Sr₈PtSi₂O₁₄ (space group C2) / r2SCAN / cell volume per atom 14.6 Å³ per atom
Mg₄Se₃S (space group Pmn2₁) / r2SCAN+rVV10 / cell volume per atom 25.1 Å³ per atom
Mg₂SiO₄ (space group Fd3̄m) / r2SCAN / cell volume per atom 9.4 Å³ per atom; vs expt.: volume 9.36 Å³/atom (diffraction)
Ba₃Nb₂VO₉ (space group P3̄m1) / r2SCAN+U / cell volume per atom 13.7 Å³ per atom
K3LuSb2 (space group Ibam) / r2SCAN+rVV10 / cell volume per atom 40.5 Å³ per atom
In2Si2O7 (space group Fd-3m) / r2SCAN / cell volume per atom 9.5 Å³ per atom; vs expt.: In2Si2O7 (C2/m): volume 11.89 Å³/atom (300 K, diffraction)
Na₂Cu₂TeO₆ (space group C2/m) / r2SCAN / cell volume per atom 12.3 Å³ per atom; vs expt.: volume 12.23 Å³/atom (200 K, diffraction)
MgZnMnO4 (space group Imma) / r2SCAN+U / cell volume per atom 10.2 Å³ per atom
(VO)2P2O7 (space group Pbcn) / r2SCAN+U / cell volume per atom 11.4 Å³ per atom; vs expt.: (VO)2P2O7 (Pca21): volume 11.83 Å³/atom (diffraction)
K2Pb2Ge2O7 (space group P-3) / r2SCAN / cell volume per atom 17.6 Å³ per atom
Cd₃Zn₂TeSe₄ (space group Imm2) / r2SCAN+rVV10 / cell volume per atom 26.8 Å³ per atom
CoNb₂O₆ (space group Pbcn) / r2SCAN+U / cell volume per atom 11.4 Å³ per atom; vs expt.: volume 11.32 Å³/atom (diffraction)